First-principles data

DFT (r2SCAN) run on sphalerite ZnSe finished: V/N = 22.7 Å³ per atom; vs measured: volume 22.76 Å³/atom (diffraction)
DFT (r2SCAN) run on ordered Ba0.5Sr0.5ZrO3 (space group No. 121) finished: V/N = 14.4 Å³ per atom